First-principles data

Calculations on orthorhombic Na3VP2Cl2 (space group Fmm2, No. 42) with PBE yield a calculated band gap of 0.62 eV. Calculations on MoAg (space group Cmmm) with TPSS yield a cell volume per atom of 16.0 A^3/atom. Calculations on trigonal Mo4SeS (space group P-3m1, No. 164) with MACE-MPA-0 (machine-learned potential) (remark: doubtful: it includes the strain energy of another functional's geometry) yield a ΔEf of 0.09 eV per atom. Calculations on trigonal Al3B5N8 (space group P3m1, No. 156) (at 1 GPa) with r²SCAN+D4 yield a DOS near EF (about ±0.4 eV) of 0.164 states/eV per atom. Calculations on rhombohedral Y2SnTiO6 (space group R32, No. 155) with r2SCAN (remark: doubtful) yield an electron band mass of 4.55 m_e. With PW91, we obtain for trigonal AlB2P3 (space group P3m1, No. 156) (-1% uniaxial strain along [0001]) a hole conductivity effective mass (directional harmonic mean) of 0.366 m_e. With rVV10, we obtain for monoclinic B2NAs (space group C2/m, No. 12) (-1% biaxial strain in the (001) plane) a cell volume per atom of 11.1 A^3/atom. In experiments on unstrained FeTe2 (Pnnm), the volume is 21.44 Å³/atom (diffraction). With PET-OMat-S (machine-learned potential), we obtain for frohbergite (iron ditelluride) (-2% uniaxial strain along [010]) a cell volume per atom of 21.0 A^3/atom. Calculations on tetragonal BaCaTi2O6 (space group P4/mmm, No. 123) (P4/mmm order with 67% unlike pairs) with PET-OMAD-S (machine-learned potential) yield a cell volume per atom of 11.9 A^3/atom. With PET-OMat-S (machine-learned potential), we obtain for TiWNS (space group P-6m2) a cell volume per atom of 12.6 A^3/atom. With PBEsol, we obtain for trigonal GaAl5P6 (space group P3m1, No. 156) a unit-cell parameter a of 3.866 Å, a cell parameter along the c axis of 18.93 Å, a ρ of 2.647 g/cm³ and an average nearest-neighbor distance ⟨dNN⟩ of 2.366 Å. Calculations on M'-yttrium tantalate (+2% biaxial strain in the (010) plane, other dimensions held) with PBEsol (remark: doubtful: the result may have an error that comes from the set-up or the analysis) yield an electron band mass of 1.84 m_e. Experimentally, FeSiO3 (phase not stated) has a formation enthalpy of -2.39 eV/atom (298 K). With PBEsol, we obtain for C2/c ferrous metasilicate clinopyroxene (spins ferromagnetic) a ΔEf of -2.08 eV per atom. With r2SCAN, we obtain for rhombohedral PdNi (space group R-3m, No. 166) a magnetization M of 0.55 μB per atom. Calculations on tetragonal NaNb4O5F (space group P4/mmm, No. 123) (-2% biaxial strain in the (001) plane) with r2SCAN yield a unit-cell parameter a of 4.071 Å, a cell parameter along the c axis of 8.330 Å, a ρ of 5.939 g/cm³, an average nearest-neighbor distance ⟨dNN⟩ of 2.125 Å, a shortest F–X distance (X in the first shell) of 2.155 Å and a distance from fluorine to the furthest atom in its first coordination sphere of 2.155 Å. With GW (G0W0@PBEsol), we obtain for rhombohedral Mg2SnGeO6 (space group R3, No. 146) (+2% biaxial strain in the (11-20) plane) a calculated lowest direct bandgap of 3.734 eV. With PET-OMat-S (machine-learned potential), we obtain for tetragonal HfZrO4 (HZO) (space group I41/a, No. 88) (+2% biaxial strain in the (001) plane) a strain energy of 15.11 meV atom⁻¹ and a mean in-plane stress (negative in compression) of 10.24 GPa. Calculations on orthorhombic Li8PbGeO8 (space group Amm2, No. 38) with r2SCAN (remark: doubtful) yield a hole conductivity effective mass (directional harmonic mean) of 1.373 m_e. In experiments on ZnTe (F-43m), the band gap is 2.39 eV (2 K). With r²SCAN+D4, we obtain for ZnTe (zinc telluride) a calculated band gap of 1.86 eV. With PET-OMat-S+D3(BJ) (machine-learned potential), we obtain for In3AlAs4 (space group Pm) a cell volume per atom of 27.0 A^3/atom. With PBE, we obtain for a two-dimensional (2D) nanosheet of WS2 (tungsten disulfide) (-0.5% biaxial strain in its plane) a hole conductivity effective mass (directional harmonic mean) of 0.416 m_e, a strain energy of 0.852 meV atom⁻¹ and a mean normal membrane stress (tension positive) of -0.922 N/m. With LDA, we obtain for zinc-blende CdTe (space group F-43m) (+1.5% biaxial strain in the (001) plane) a lowest optical-branch frequency at the BZ center (negative for an imaginary mode) of 146.8 1/cm. Calculations on a two-dimensional (2D) nanosheet of Bi2S3 (bismuth sulfide) with WC yield an E_vac − E_CBM of 5.38 eV. Experiment gives unstrained SnSe (orthorhombic, Pnma) a band gap of 0.9 eV. Calculations on α-SnSe (space group Pnma) (+1.5% uniaxial strain along [100]) with LAK (remark: doubtful: the k-points may have missed a band edge, or a crossing of bands) yield a calculated band gap of 0.89 eV.